Q: What does LAK give for cubic CsPbBr3 (under uniaxial strain of -3% in the [110] direction)?
A: The hole mass (harmonic mean over directions) is 0.211 m_e, the energy relative to the unstrained cell is 1.754 meV/atom and the uniaxial stress, positive in tension is -0.424 GPa.
Measurements on unstrained CsPbBr3 (Pnma) find a hole mass of 0.26 m_e (angle-resolved photoelectron spectroscopy).

Task: estimate the DFT (PBEsol) result for ZnSiO3 (Cm) (+2% isotropic strain within the (001) plane) (remark: doubtful).
Answer: hole mass (harmonic mean over directions) 1.436 m_e

Q: What does DFT (PBEsol) give for Cs4SnTeS3 (Imm2) (Cm site ordering, fraction of unlike pairs = 33%) (remark: doubtful)?
A: The hole mass (harmonic mean over directions) is 2.222 m_e.

Q: What does PBEsol+D3(BJ) give for zinc-blende CuCl (F-43m)?
A: The hole mass (harmonic mean over directions) is 0.687 m_e.
Measurements on it find a hole mass of 1.8 m_e (single crystal).

Q: What does r2SCAN+rVV10 give for ordered InSe0.5S0.5 (R3m)?
A: The hole mass (harmonic mean over directions) is 0.236 m_e.

Q: What does r2SCAN+D3(BJ) give for moschelite (HgI) (I4/mmm) (+1.5% uniaxial strain along [100], other dimensions held) (remark: doubtful)?
A: The hole mass (harmonic mean over directions) is 0.620 m_e.

Task: estimate the DFT (PBEsol) result for KYPdO3 (Imm2).
Answer: hole mass (harmonic mean over directions) 1.971 m_e

Task: estimate the rev-vdW-DF2 result for SnGe3SSe3 (Pm) (at 4 GPa) (remark: doubtful: the gap is so narrow that the bands may be inverted).
Answer: hole mass (harmonic mean over directions) 0.241 m_e

Task: estimate the GLLB-SC result for Pb2MoWO8 (I-4) (under uniaxial strain of -3% in the [110] direction) (remark: doubtful).
Answer: hole mass (harmonic mean over directions) 1.364 m_e

Q: What does DFT (PBE) give for cubic Ba2BiTaO6 (under uniaxial strain of +1.5% in the [001] direction)?
A: The hole mass (harmonic mean over directions) is 0.369 m_e, the energy relative to the unstrained cell is 2.240 meV/atom and the uniaxial stress, positive in tension is 3.070 GPa.

Q: What does PBE+D3 give for Zn2Ge2AsP3 (C2)?
A: The hole mass (harmonic mean over directions) is 0.174 m_e.

Q: What does mBJ give for Zr3TiO8 (Amm2) (at 12 GPa) (remark: doubtful)?
A: The hole mass (harmonic mean over directions) is 2.056 m_e.

Task: estimate the vdW-DF result for Sr3V2O8 (R-3m) (+2.4% strain along the [0001] axis, no transverse cell relaxation).
Answer: hole mass (harmonic mean over directions) 2.259 m_e, energy relative to the unstrained cell 4.407 meV/atom and uniaxial stress, positive in tension 3.775 GPa

Task: estimate the rev-vdW-DF2 result for ordered WS1.75Se0.25 (P3m1) (under uniaxial strain of -2% in the [11-20] direction).
Answer: hole mass (harmonic mean over directions) 0.966 m_e, energy relative to the unstrained cell 5.555 meV/atom and uniaxial stress, positive in tension -4.866 GPa

Task: estimate the DFT-LDA result for ZnSnO2 (P4mm) (remark: doubtful).
Answer: hole mass (harmonic mean over directions) 0.982 m_e

Task: estimate the DFT (PBE) result for HfZrGe2O8 (I-4) (remark: doubtful).
Answer: hole mass (harmonic mean over directions) 1.458 m_e

Q: What does r2SCAN meta-GGA give for Be4TeSe3 (P-43m)?
A: The hole mass (harmonic mean over directions) is 0.341 m_e.

Task: estimate the SCAN result for Ba2PbGeF12 (C2/m) (under uniaxial strain of -4.5% in the [010] direction).
Answer: hole mass (harmonic mean over directions) 3.528 m_e

Q: What does SCAN give for WMo3S3Te5 (Cm)?
A: The hole mass (harmonic mean over directions) is 2.340 m_e.

Q: What does r2SCAN meta-GGA give for La2Hf2O5Se2 (I4/mmm) (pressurized to 4 GPa)?
A: The hole mass (harmonic mean over directions) is 0.552 m_e.

Task: estimate the DFT (PBE) result for ordered Sn0.25Si0.75O2 (P3m1).
Answer: hole mass (harmonic mean over directions) 2.184 m_e

Q: What does MS2 give for YAgTi2O6 (I-42m)?
A: The hole mass (harmonic mean over directions) is 1.867 m_e.

Task: estimate the DFT-LDA result for anatase HfO2 (I41/amd) (+1% biaxial strain in the (001) plane) (remark: doubtful).
Answer: hole mass (harmonic mean over directions) 1.639 m_e

Task: estimate the DFT (PBEsol) result for AlSb (F-43m) (+1% uniaxial strain along [111], other dimensions held).
Answer: hole mass (harmonic mean over directions) 0.171 m_e, energy relative to the unstrained cell 0.897 meV/atom and uniaxial stress, positive in tension 1.012 GPa
In the lab, unstrained AlSb (F-43m) shows a hole mass of 0.4 m_e.

Q: What does rev-vdW-DF2 give for YTaO4 (P-4m2)?
A: The hole mass (harmonic mean over directions) is 1.359 m_e.

Q: What does r2SCAN meta-GGA give for LuAgS2 (I41/amd) (+0.8% isotropic strain within the (100) plane)?
A: The hole mass (harmonic mean over directions) is 0.550 m_e, the energy relative to the unstrained cell is 0.769 meV/atom and the mean in-plane stress, positive in tension is 0.759 GPa.

Task: estimate the rSCAN result for TaVNb2O10 (Cm) (pressurized to 10 GPa).
Answer: hole mass (harmonic mean over directions) 1.797 m_e

Q: What does DFT (PBEsol) give for BaPbHf2O6 (P4/mmm) (at 10 GPa) (remark: doubtful)?
A: The hole mass (harmonic mean over directions) is 1.456 m_e.

Task: estimate the DFT (PBEsol) result for Sc2AlInN4 (C2).
Answer: hole mass (harmonic mean over directions) 0.446 m_e and energy relative to the Pmm2 order -10.16 meV/atom

Q: What does DFT-LDA give for HfSnGe2O8 (Cmm2) (+1.2% isotropic strain within the (010) plane)?
A: The hole mass (harmonic mean over directions) is 1.666 m_e.

Q: What does DFT (PBEsol) give for In2GaAlO6 (P-6m2) (pressurized to 2 GPa)?
A: The hole mass (harmonic mean over directions) is 1.779 m_e.

Task: estimate the DFT (PBE) result for A-type Y2O3 (P-3m1) (pressurized to 5 GPa).
Answer: hole mass (harmonic mean over directions) 0.885 m_e